First-principles data

- orthorhombic CoPd5 in #65: DFT-r2SCAN lowest optical phonon at the zone centre (negative if imaginary) 116.3 cm⁻¹
- tetragonal Y2CuAgC in #123: MS-PBEl energy of formation -0.24 eV per atom
- tetragonal TaTi2Mo5 in #139: HISS lowest optical phonon at the zone centre (negative if imaginary) 114.5 cm⁻¹
- rhombohedral InGaAl2N4 in #166, under an applied pressure of 10 GPa: DD-RSH-CAM theoretical band gap 4.29 eV
- orthorhombic InAl3P3Sb in #25: DFT-PBEsol (remark: without LO-TO splitting) top optical phonon 420 cm⁻¹
- orthorhombic CsAlSeS in #40: vdW-DF-cx (remark: doubtful: it includes the strain energy of another functional's geometry) energy of formation -1.30 eV per atom
- triclinic As2OSeS in #1: r2SCAN+D3(BJ) mean electron mass 0.27 electron masses
- In2PSb in I-42d: DFT-PBEsol shear modulus (Hill average) 25.52 GPa, Young's modulus (Hill average) 65.97 GPa, elastic constant C11 75.91 GPa, elastic constant C12 41.31 GPa, elastic constant C13 41.97 GPa, elastic constant C33 74.41 GPa
- monoclinic ScBiS2 in #15, uniaxial [010] strain of -1.6%: MACE-MPA-0 (machine-learned potential) volume 25.0 Å³ per atom
- cubic Ta2NbIr in #225: DFT (LDA) density of states within about 0.2 eV of the Fermi level 0.448 states/eV per atom, mean Fermi velocity 3.696 10⁵ m/s
- Ti2TaRe3 in P3m1: TASK theoretical band gap 0.00 eV
- Ga3BP4 in P-4m2, +2.25% biaxial strain in the (001) plane, other dimensions held: GFN1-xTB (tight binding) lowest optical phonon at the zone centre (negative if imaginary) 73.24 cm⁻¹
- V4CrMo3 in Fmmm: DFT-PBEsol elastic Debye temperature 430.0 K
- TiPd2Zn in I4/mmm: DFT-HSE06 density of states within about 0.4 eV of the Fermi level 0.408 states/eV per atom
- orthorhombic germanium(IV) selenide in #21: rev-vdW-DF2 density 4.865 g/cm³, mean distance to the nearest neighbour 2.408 Å, lattice constant a 5.204 Å, lattice constant b 5.249 Å, lattice constant c 5.763 Å, mean distance from the Ge site to its 4 nearest neighbours 2.408 Å [experimental value: GeSe2 (amorphous): density 4.22 g/cm³]
- tetragonal TlInCd2F4Cl2 in #107: mTASK hole mass (harmonic mean over directions) 0.963 m_e
- Te4O9 in R-3: r2SCAN+D3(BJ) lattice constant a 9.329 Å, lattice constant c 14.56 Å, density 5.940 g/cm³, mean distance to the nearest neighbour 1.905 Å, mean distance from Te to its 4 nearest neighbours 1.971 Å [experimental value: a = 9.32, c = 14.486 Å (diffraction), density 5.9 g/cm³ (single crystal)]
- rhombohedral Sc2CaSnO6 in #146: DFT-HSE06 theoretical smallest direct gap 5.443 eV
- tetragonal SrAgSn3 in #107: DFT-r2SCAN lowest optical phonon at the zone centre (negative if imaginary) 43.26 cm⁻¹
- BaPtZn in P63/mmc: DFT-HSE06 lowest optical phonon at the zone centre (negative if imaginary) 48.61 cm⁻¹
- NbPd2Al in P4/mmm: AM05 volume 14.8 Å³ per atom
- RuCu4 in I4/mmm: DFT-HSE06 (remark: doubtful: it includes the strain energy of another functional's geometry) energy of formation 0.17 eV per atom
- tetragonal BaRhCoP2 in #119: DFT (LDA) (remark: doubtful: it includes the strain energy of another functional's geometry) energy of formation -0.94 eV per atom
- monoclinic Ir2Ag5 in #12: DFT-HSE06 theoretical band gap 0.00 eV
- rhombohedral SrIrZn2 in #160, -3% (0001) biaxial strain: DFT-r2SCAN lattice constant a 4.226 Å, lattice constant c 16.44 Å, density 8.045 g/cm³, mean distance to the nearest neighbour 2.647 Å, shortest distance from Sr to its first shell of neighbours 3.133 Å, longest distance from Sr to its first shell of neighbours 3.385 Å
- tetragonal Nb3In in #123: DFT (LDA) (remark: doubtful) density of states within about 0.2 eV of the Fermi level 0.662 states/eV per atom, mean Fermi velocity 2.999 10⁵ m/s
- rhombohedral ordered Si0.5Ge0.5 in #166, +1.5% (0001) biaxial strain: DFT-r2SCAN lattice constant a 3.983 Å, lattice constant c 19.12 Å, density 3.820 g/cm³, mean distance to the nearest neighbour 2.404 Å, shortest distance from Ge to its first shell of neighbours 2.404 Å, longest distance from Ge to its first shell of neighbours 2.447 Å
- tetragonal RbMg4SbBi2 in #123: DFT (LDA) volume 30.3 Å³ per atom
- BaSc2As2 in I4/mmm: DFT-r2SCAN energy of formation -1.27 eV per atom
- monoclinic BaAu2SnO2Se2 in #5: BEEF-vdW hole mass (harmonic mean over directions) 0.980 m_e
- tetragonal Hf2TiAl in #123: SCAN volume 18.5 Å³ per atom
- trigonal ordered Sn0.0625Ge0.75Si0.1875 in #156, -1.5% (0001) biaxial strain: PET-MAD-S 1.6 (machine-learned potential) energy relative to the unstrained cell 4.905 meV/atom, mean in-plane stress, positive in tension -2.330 GPa